DFT results

## AuIn2 (space group Fm-3m)
r²SCAN results
lattice constant a: 6.575 Å
measured: a = 6.502 Å (diffraction)

## MoNi2Si3 (molybdenum nickel silicide) (space group No. 26)
r²SCAN results
lattice constant a: 3.414 Å
lattice constant b: 8.658 Å
lattice constant c: 5.187 Å

## W5Mo2C7 (tungsten molybdenum carbide) (space group No. 187), Zr-for-W substitution (site 1 of 3), 6.67% Zr-doped
r²SCAN results
lattice constant a: 2.929 Å
lattice constant c: 19.89 Å
mean distance from the doped site to its 6 nearest neighbours: 2.293 Å
change in volume per atom: 1.135 %

## AsGa4P2Sb (space group No. 17)
r²SCAN results
lattice constant a: 5.691 Å
lattice constant b: 11.31 Å
lattice constant c: 5.676 Å

## Ca2PSbSr (space group No. 99)
HSE results
lattice constant a: 5.337 Å
lattice constant c: 6.147 Å
density: 3.039 g/cm³
mean distance to the nearest neighbour: 2.881 Å
mean distance from Sr to its nearest neighbour: 2.909 Å

## Ba3Ti2InO9 (space group P-3m1)
r²SCAN results
lattice constant a: 5.768 Å
lattice constant c: 7.090 Å

## Al8As3P2Sb3 (space group No. 8)
r²SCAN results
lattice constant a: 26.91 Å
lattice constant b: 4.109 Å
lattice constant c: 7.122 Å

## skippenite (Bi2Se2Te), Cl-for-Te substitution, site fraction 1/7
r²SCAN+D3(BJ) results
lattice constant a: 4.243 Å
lattice constant c: 29.79 Å
mean distance from the doped site to its 6 nearest neighbours: 3.245 Å
change in volume per atom: -0.206 %

## intermetallic La2IrPd (space group No. 225)
r²SCAN results
lattice constant a: 7.237 Å

## Ta2PtCoCu2Al2 (space group P-4m2)
r²SCAN results
lattice constant a: 4.260 Å
lattice constant c: 6.208 Å
density: 11.75 g/cm³
mean distance to the nearest neighbour: 2.605 Å
mean distance from Co to its 8 nearest neighbours: 2.590 Å

## Ba2AuSn3 (space group Fmmm)
r²SCAN results
lattice constant a: 9.619 Å
lattice constant b: 10.17 Å
lattice constant c: 16.61 Å

## La3Cu4P4 (space group Immm)
r²SCAN results
lattice constant a: 4.056 Å
lattice constant b: 4.200 Å
lattice constant c: 23.57 Å

## Ge3N4 (space group I41/amd), Au substituting for Ge (6-fold site), 1 in 12
r²SCAN results
lattice constant a: 5.867 Å
lattice constant c: 8.278 Å
mean distance from the doped site to its 6 nearest neighbours: 2.112 Å
change in volume per atom: 2.462 %

## LiLuTe2 (space group P-3m1)
HSE results
lattice constant a: 4.243 Å
lattice constant c: 7.076 Å
density: 6.578 g/cm³
mean distance to the nearest neighbour: 3.017 Å
shortest distance between two atoms: 3.013 Å

## intermetallic MgLa9Sn2 (space group No. 123)
r²SCAN results
lattice constant a: 5.080 Å
lattice constant c: 15.14 Å

## BaBeHP (space group No. 156), Cu-for-Be substitution, site fraction 1/9
r²SCAN results
lattice constant a: 4.039 Å
lattice constant c: 4.969 Å
mean distance from the doped site to its nearest neighbour: 1.595 Å
change in volume per atom: 0.826 %